Calculated properties

Task: estimate the HSE06@PBE result for Al4PSb3 (space group Pmm2) (-1% biaxial strain in the (001) plane).
Answer: theoretical band gap 1.16 eV

Task: estimate the PW91 result for BaHfH6 (space group R-3m).
Answer: theoretical band gap 0.00 eV

Task: estimate the DFT-PBE result for wurtzite InN (space group P63mc).
Answer: min. optical phonon freq. at Γ (imag. as negative) 83.51 cm-1

Task: estimate the MACE-MPA-0 (machine-learned potential) result for GeIn2S2Te2 (space group I-4m2).
Answer: V/N 26.6 Å^3/atom

Task: estimate the DFT-r2SCAN result for TiNbMo4 (space group P2/m).
Answer: V/N 16.0 Å^3/atom

Q: What does DFT (LDA) give for PbSi3C4 (space group P3m1)?
A: The electron effective mass is 0.34 m_0.

Task: estimate the DFT-PBEsol result for Fe4Co3Pt (space group Im-3m).
Answer: min. optical phonon freq. at Γ (imag. as negative) -44.12 cm-1

Q: What does DFT-PBEsol give for TiSiC2 (space group P3m1) (keeping the ZrSiC2 lattice)?
A: The theoretical band gap is 0.96 eV.

Task: estimate the PBE+D3(BJ) result for Cd2AsPTe6 (space group Cm) (+1.5% uniaxial strain along [010]).
Answer: lattice parameter a 6.979 angstrom, lattice constant b 12.34 angstrom, lattice parameter c 7.458 angstrom, ρ 5.932 g/cc, average nearest-neighbour interatomic distance 2.595 angstrom and shortest center-to-vertex distance in the Te coordination polyhedron 2.451 angstrom

Task: estimate the DFT-PBEsol result for Sc2GaIn3N6 (space group Cm) (biaxially strained by -3% in the (100) plane).
Answer: largest In–ligand distance in the first coordination shell 2.623 angstrom and out-of-plane strain normal to (100) 3.519 %

Task: estimate the DFT-PBE result for GaPSe4 (space group I-4) (-1.2% biaxial strain in the (001) plane) (remark: without LO-TO splitting).
Answer: highest Γ-point phonon frequency 404 cm-1

Q: What does PET-OMat-S (machine-learned potential) give for Co3Au3Sn2 (space group R3m) (2 GPa)?
A: The V/N is 17.3 Å^3/atom.

Task: estimate the WC result for Sr2HfNbO6 (space group P4/mmm).
Answer: N(E) within ~0.2 eV of E_F 0.270 states/eV per atom

Task: estimate the mBJ result for rhombohedral Al4C3 (+1% [0001] uniaxial strain).
Answer: theoretical minimum direct energy gap 2.718 eV

Q: What does SCAN give for CsScF4 (space group I-4m2)?
A: The V/N is 20.3 Å^3/atom.

Task: estimate the DFT (LDA) result for GeTe (space group F-43m).
Answer: E_form 0.28 eV/atom
In the lab, GeTe (R3m) shows a formation enthalpy of -7.8 kcal/mol (298 K).

Q: What does DFT-PBE give for Ta6AgAl (space group Pm-3) (biaxially strained by -0.75% in the (001) plane)?
A: The theoretical band gap is 0.00 eV.

Task: estimate the GW (G₀W₀@PBE) result for GaN (space group P63/mmc) (10 GPa).
Answer: theoretical band gap 2.91 eV
As measured, GaN (phase not stated) at ambient pressure has a band gap of 3.4 eV (direct, approximate).

Task: estimate the DFT (LDA) result for Cu3Sn (space group P63/mmc).
Answer: lattice parameter a 5.432 angstrom, lattice parameter c 4.187 angstrom, ρ 9.602 g/cc, average nearest-neighbour interatomic distance 2.574 angstrom, shortest center-to-vertex distance in the Cu coordination polyhedron 2.539 angstrom and largest Cu–ligand distance in the first coordination shell 2.893 angstrom
Experiment gives Cu3Sn (phase not stated) a density of 8.9 g/cm³ (298 K).

Task: estimate the MACE-MPA-0 (machine-learned potential) result for Hf3SnO8 (space group C222).
Answer: V/N 14.2 Å^3/atom

Task: estimate the r2SCAN+rVV10 result for WMoP2I2 (space group Pmc21) (+1% [001] uniaxial strain).
Answer: N(E) within ~0.4 eV of E_F 0.550 states/eV per atom

Q: What does DFT-HSE06 give for ZrPtS4 (space group P2/m) (biaxially strained by +0.8% in the (100) plane)?
A: The theoretical band gap is 1.23 eV.

Q: What does SevenNet-0 (machine-learned potential) give for rock-salt YbSe?
A: The V/N is 25.9 Å^3/atom.
In experiments on it, the volume is 22.67 Å³/atom (diffraction).

Task: estimate the DFT-r2SCAN result for Ni2SeS (space group P-6m2).
Answer: N(E) within ~0.2 eV of E_F 0.640 states/eV per atom, mean Fermi speed 3.582 10⁵ m/s, modulus of rigidity (Hill average) 12.13 GPa, aggregate Young's modulus Y (VRH) 35.33 GPa, C11 172.9 GPa and C12 135.6 GPa